First-principles data

We ran MACE-MPA-0 (machine-learned potential) on AlAs3In2 (Pm, monoclinic) and found that its formation energy per atom is -0.31 eV atom⁻¹.

We ran DFT (PBEsol) on FeNiO4Zn (Imma, orthorhombic) and found that its net spin moment is 0.00 Bohr magnetons per atom.

When CoCuPt2 (R3m, rhombohedral) is calculated with DFT (PBEsol), the net spin moment is 0.55 Bohr magnetons per atom.

We ran RPBE on ordered Cd0.5Zn0.5Te (P3m1, trigonal) and found that its formation energy per atom is -0.49 eV atom⁻¹.

We ran HSE06 hybrid DFT on In3SSeTe (Cm, monoclinic) ((100) in-plane biaxial strain of +1%) (remark: doubtful: the step to a band edge, which was taken from another method's bands, may not hold here) and found that its theoretical direct band gap is 0.995 eV.

When LuTl3 (Pm-3m) is calculated with MACE-MPA-0 (machine-learned potential), the G_VRH is 16.80 GPa, the Hill-averaged Young's modulus is 45.42 GPa, the C11 is 65.51 GPa, the C12 is 44.07 GPa, the C44 is 22.70 GPa and the Poisson's ratio ν_H in the Hill approximation is 0.352.

We ran PBE0@PBE on Mg2LaTe3F (P-6m2) (+0.8% biaxial strain in the (0001) plane) and found that its theoretical direct band gap is 3.294 eV.

We ran DFT (PBE) on BeNi (Pm-3m, cubic) ((001) in-plane biaxial strain of -0.8%) and found that its DOS within ~0.2 eV of E_F is 0.467 states/eV per atom, its mean Fermi speed is 4.664 10⁵ m/s, its total energy per atom referenced to zero strain is 0.401 meV/atom and its average of the two in-plane principal stresses (tension taken as positive) is -0.962 GPa.

When HgSe2Te2Zn3 (Pmm2, orthorhombic) (+0.5% uniaxial deformation along [100]) is calculated with PET-MAD-S 1.6+D3(BJ) (machine-learned potential), the volume per atom is 26.7 Å³ per atom.

When Mo2ReTe8W (Pmm2, orthorhombic) is calculated with r2SCAN meta-GGA (remark: doubtful: it includes the strain energy of another functional's geometry), the formation energy per atom is -0.15 eV atom⁻¹.

When Sn3CuO4 (P4mm) is calculated with DFT-LDA (remark: doubtful: the run may have ended in a false, metastable or unconverged electronic or spin state), the net spin moment is 0.04 Bohr magnetons per atom.

We ran DFT (PBE) on ordered Rb0.5Na0.5F (R-3m, rhombohedral) and found that its volume per atom is 17.9 Å³ per atom.

We ran DFT-LDA on Cu2NiTi3S8 (R-3m) (+0.8% biaxial strain in the (0001) plane) and found that its DOS within ~0.4 eV of E_F is 0.485 states/eV per atom and its maximum spin magnetic moment on a single atom is 0.000 μ_B.

When 3R-MoSe2 (R3m, rhombohedral) is calculated with PBE+D3(BJ), the CBM effective mass is 0.55 mₑ. Experiment gives MoSe2 (1H monolayer, P63/mmc) an electron mass of 0.8 m_e (monolayer, temperature dependence of Shubnikov-de Haas oscillation amplitude).

We ran DFT (PBEsol) on L10 AuCu (P4/mmm, tetragonal) ((001) in-plane biaxial strain of +2%) and found that its DOS within ~0.2 eV of E_F is 0.318 states/eV per atom, its mean Fermi speed is 10.89 10⁵ m/s, its total energy per atom referenced to zero strain is 2.792 meV/atom and its average of the two in-plane principal stresses (tension taken as positive) is 1.459 GPa.

We ran DFT-LDA on In5Ni3SbSn3 (Amm2, orthorhombic) and found that its formation energy per atom is -0.07 eV atom⁻¹.

When Ge3Si3N8 (P-6) (+1.2% biaxial strain in the (0001) plane) is calculated with DFT (PBE) (remark: doubtful), the hole effective mass m_h* harmonically averaged over directions is 2.745 mₑ.

We ran DFT (PBEsol) on Ni3N4 (Fd-3m) and found that its bulk modulus is 271 GPa.

When ZrSn4S8Se2 (P3m1) is calculated with r2SCAN meta-GGA, the CBM effective mass is 0.59 mₑ.

When wurtzite AsIn ((0001) biaxial strain, ε_∥ = +3%, ε_⊥ = 0) is calculated with DFT-LDA, the frequency of the lowest Γ-point optical mode (negative values denote imaginary frequencies) is 41.78 1/cm.

We ran HSE03 on a sheet of Bi5SbS9 (+1% biaxial strain in its plane) and found that its ionization energy is 6.54 eV.

When Ge2Hf3Ni4Si2 (Immm, orthorhombic) is calculated with DFT (PBE), the cell parameter a is 3.865 Å, the b-axis lattice constant is 6.441 Å and the lattice constant c is 12.80 Å.

When O6RuSr2Ti (I4/m, tetragonal) ((001) in-plane biaxial strain of -1.6%) is calculated with DFT (PBEsol), the cell parameter a is 5.414 Å, the lattice constant c is 7.884 Å, the density is 6.039 g cm⁻³, the mean NN distance is 2.066 Å and the out-of-plane strain ε_⊥ for the (001) orientation is 1.237 %.

We ran MACE-MPA-0+D3(BJ) (machine-learned potential) on CdHgTe3Zn (Cm, monoclinic) (remark: without LO-TO splitting) and found that its highest-frequency Γ mode without LO–TO splitting is 175 1/cm.

When ordered ZnS0.25Se0.75 (Pm, monoclinic) is calculated with SevenNet-0 (machine-learned potential), the formation energy per atom is -0.73 eV atom⁻¹.

We ran GFN1-xTB (tight binding) on Sn2Si3Ge5 (I-4m2) (+1.2% biaxial strain in the (001) plane) and found that its total energy per atom referenced to zero strain is 2.055 meV/atom and its average of the two in-plane principal stresses (tension taken as positive) is 1.083 GPa.

We ran DFT (PBE) on GeO2Pb (P4/nmm, tetragonal) (remark: doubtful: it includes the strain energy of another functional's geometry) and found that its formation energy per atom is -1.03 eV atom⁻¹.

When Li2NbO6Ta (R-3, rhombohedral) (+0.8% uniaxial deformation along [0001]) is calculated with MACE-MPA-0 (machine-learned potential), the volume per atom is 11.1 Å³ per atom.

We ran r²SCAN+rVV10 on ordered Sn0.25Ge0.75O2 (C2/m, monoclinic) (-1% uniaxial deformation along [001]) and found that its theoretical direct band gap is 2.285 eV.

We ran r2SCAN meta-GGA on GeHfO6Sr2 (Fm-3m, cubic) (remark: without LO-TO splitting) and found that its highest-frequency Γ mode without LO–TO splitting is 850 1/cm.

We ran DFT (PBE) on BiO6Ru2Ti (R3, rhombohedral) and found that its formation energy per atom is -1.35 eV atom⁻¹.

We ran DFT (PBE) on GeO3Zr (Pnma, orthorhombic) and found that its CBM effective mass is 1.30 mₑ.